We ran r²SCAN+rVV10 on RbScTiO4 (space group P21/m) and found that its volume is 15 Å³/atom.

When LiAl(CO3)2 (space group R-3) is calculated with r²SCAN+rVV10, the volume is 9 Å³/atom.

We ran DFT (r2SCAN) on Fe2CoPdN (space group Pmma) and found that its formation enthalpy is -0.1 eV per atom.

When anhydrous zinc sulfate (space group P3121) is calculated with DFT-PBE, the formation enthalpy is -1.4 eV per atom. Measurements on ZnSO4 (Pnma) find a formation enthalpy of -978.55 kJ/mol (298 K).

When CuGa3P2Se2 (space group P-4m2) is calculated with DFT (r2SCAN), the volume is 21 Å³/atom.

When Rb2NaTlF6 (space group Fm-3m) is calculated with PBE0, the magnetic moment per atom is 0.0 Bohr magnetons per atom.

When Zr2Ta3B3N2 (space group Cmcm) is calculated with DFT-PBE, the signed distance to the hull of all other phases (positive above) is 16 meV/atom.

When ordered TlMg0.5Cd0.5F3 (space group P4/mmm) is calculated with hybrid DFT (HSE06), the calculated lowest direct bandgap is 5.11 eV, the ρ is 6.91 g cm⁻³ and the signed distance to the hull of all other phases (positive above) is 21 meV/atom.

We ran DFT (r2SCAN) on CeTiGe (space group I4/mmm) and found that its ρ is 6.30 g cm⁻³, its signed distance to the hull of all other phases (positive above) is -36 meV/atom, its cohesion energy is 4.90 eV per atom and its total DOS at the Fermi energy is 0.45 per eV per atom.

We ran r²SCAN0 on low-cristobalite aluminum orthophosphate and found that its calculated Eg is 8.6 eV. In the lab, AlPO4 (phase not stated) shows an optical gap of 8.1 eV.

When Be4In5Ir3S16 (space group P-1) is calculated with hybrid DFT (HSE06), the volume is 19 Å³/atom.

When α2-trititanium aluminide is calculated with DFT-PBE, the volume is 17 Å³/atom. Experiment gives it a volume of 16.72 Å³/atom (300 K, diffraction).

When KZn4P3 (space group P4/mmm) is calculated with r²SCAN+rVV10, the magnetic moment per atom is 0.0 Bohr magnetons per atom.

We ran DFT (r2SCAN) on gamma-trisilicon tetranitride (space group Fd-3m) and found that its ρ is 4.03 g cm⁻³, its signed distance to the hull of all other phases (positive above) is 161 meV/atom and its cohesion energy is 5.86 eV per atom. When it is measured, the density is 4.03 g/cm³ (γ, spinel). When Si3N4 (hexagonal) is measured, the cohesive energy is 5.93 eV per atom (atomization energy from thermochemical data at 298 K).

We ran DFT (r2SCAN) on RbGe2 (space group P63/mmc) and found that its magnetic moment per atom is 0.0 Bohr magnetons per atom.

We ran DFT (r2SCAN) on Sr3PbN (space group Pm-3m) and found that its volume is 29 Å³/atom.

We ran r²SCAN+D4 on Hf3Te2 (space group I4/mmm) and found that its volume is 25 Å³/atom.

When sodium hexafluorophosphate (space group Cmc21) is calculated with DFT (r2SCAN), the magnetic moment per atom is 0.0 Bohr magnetons per atom.

We ran hybrid DFT (HSE06) on sulvanite-type copper tantalum selenide (space group P-43m) and found that its calculated Eg is 2.5 eV. Experimentally, it has a band gap of 2.36 eV (powder, optical measurement).

We ran r²SCAN+rVV10 on AgIn5Se8 (space group P-42m) and found that its magnetic moment per atom is 0.0 Bohr magnetons per atom.

We ran DFT (r2SCAN) on KBaF3 (space group R3c) and found that its calculated lowest direct bandgap is 6.61 eV.

When PbSn2Br2F4 (space group C2/m) is calculated with r²SCAN+rVV10, the formation enthalpy is -2.0 eV per atom.

When NaHfI5 (space group C2/m) is calculated with DFT (r2SCAN), the ρ is 4.68 g cm⁻³, the signed distance to the hull of all other phases (positive above) is 10 meV/atom and the cohesion energy is 3.13 eV per atom.

We ran DFT (r2SCAN) on CsCl-type RhIn (space group Pm-3m) and found that its magnetic moment per atom is 0.0 Bohr magnetons per atom.

When Rb3AsTe4 (space group I-43m) is calculated with r²SCAN+rVV10 (remark: the crystal is unstable), the −ΔE_rxn for O2 uptake is 7.70 eV per molecule.

We ran DFT (r2SCAN) on BeCO3 (space group Ama2) and found that its volume is 10 Å³/atom.

We ran r²SCAN+U on HgFe2OF5 (space group I-4m2) and found that its maximum local magnetic moment is 3.99 Bohr magnetons, its saturation magnetization is 0.00 T and its min(E_non-FM) − EFM is -115.5 meV per magnetic atom.

We ran DFT (r2SCAN) on MnCoB (space group Ima2) and found that its maximum local magnetic moment is 2.80 Bohr magnetons, its saturation magnetization is 1.71 T, its unsigned degree of spin polarisation at EF is 29 % and its min(E_non-FM) − EFM is 108 meV per magnetic atom.

When K2VAsO5 (space group Pm) is calculated with DFT (r2SCAN), the volume is 18 Å³/atom.

We ran r²SCAN+rVV10 on Li2AgP (space group P63/mmc) and found that its formation enthalpy is -0.5 eV per atom.

When lanthanum platinum borocarbide (space group I4/mmm) is calculated with DFT (r2SCAN), the shear elastic modulus is 79.4 GPa and the elastic modulus (E) is 210 GPa.

We ran r²SCAN+rVV10 on Ba2SrV2O8 (space group R3m) and found that its formation enthalpy is -3.2 eV per atom.